Computed values

Crystal & Symmetry & Case & Functional & Remark & Highest Γ-point phonon frequency [cm-1] & observed \\
\hline
ordered Mg0.5Cd0.5O & R3m & - & MACE-MPA-0 (machine-learned potential) & without LO-TO splitting & 532 & - \\
ordered Mg0.4Zn0.6Se0.2Te0.8 & R3m & - & r²SCAN & without LO-TO splitting & 311 & - \\
ScZnAsO & R-3m & - & GGA-PBEsol & without LO-TO splitting & 524 & - \\
Ce3GaN & Pm-3m & - & HISS & doubtful; without LO-TO splitting & 347 & - \\
ordered ZnS0.25Se0.75 & Cm & -0.5% biaxial strain parallel to (001) & GGA-PBEsol & without LO-TO splitting & 305 & - \\
BeTe & P42/mnm & - & r²SCAN & without LO-TO splitting & 505 & BeTe (F-43m): highest zone-centre phonon 461 cm⁻¹ (film, Raman scattering) \\
B2 RhAl & - & -1% biaxial strain parallel to (111) & r²SCAN & without LO-TO splitting & 306 & - \\
ordered Cd0.25Zn0.75O & R3m & -2.4% biaxial strain parallel to (11-20) & HSE & without LO-TO splitting & 606 & - \\
Ti2NbGeSi5 & C2 & - & PET-MAD-S 1.6 (machine-learned potential) & without LO-TO splitting & 374 & - \\
ordered InP0.25As0.5Sb0.25 & I-4 & - & r²SCAN & without LO-TO splitting & 295 & - \\
ordered YAs0.75Sb0.25 & Cmmm & - & r²SCAN & without LO-TO splitting & 210 & - \\
PtSn2 & Pnnm & - & GGA-PBEsol & without LO-TO splitting & 183 & - \\